Computed values

| formula | symmetry | system | method | volume [Å³/atom] | experimental value |
|---|---|---|---|---|---|
| LaAuCdGe2 | I-4m2 | - | DFT-PBEsol | 21.1 | - |
| silver hexafluorotitanate | P-31m | - | PET-MAD-S 1.6+D3(BJ) (machine-learned potential) | 14.2 | - |
| AgAuGe2Se2S4 | Cm | - | HSE06+D3(BJ) | 22.6 | - |
| Rb2AcLaSe4 | P2/m | - | SevenNet-l3i5 (machine-learned potential) | 36.0 | - |
| MgBeSn2As4 | I-4 | - | HSE12s | 24.7 | - |
| La4Pt2Cu3Ag3 | Fmm2 | - | DFT-PBEsol | 21.8 | - |
| zirconium disilicide | P6222 | - | mBEEF | 16.4 | ZrSi2 (Cmcm): volume = 16.79 Å³/atom (diffraction) |
| MgZnSn2As4 | I-4 | - | r2SCAN+SOC | 26.4 | - |
| Zn2Hg2SeTe3 | P3m1 | -0.8% biaxial strain parallel to (10-10) | PET-MAD-S 1.6 (machine-learned potential) | 30.3 | - |
| Ta2AgGa5 | P4/mmm | - | DFT-PBEsol | 16.0 | - |
| ZrAgGa | P-6m2 | - | DFT (r2SCAN) | 18.3 | - |
| MgHg2Se2Te | Imm2 | - | DFT (r2SCAN) | 30.5 | - |
| SrPdCd4 | P-6m2 | - | hybrid DFT (HSE06) | 24.0 | - |
| MgS | F-43m | - | DFT (r2SCAN) | 22.7 | MgS (Fm-3m): volume = 17.61 Å³/atom (diffraction) |
| Cs3Au2I | Immm | uniaxially strained by -2% along [001] | hybrid DFT (HSE06) | 54.4 | - |
| Hf2PtSe6 | R-3 | - | HSE06+D3(BJ) | 22.7 | - |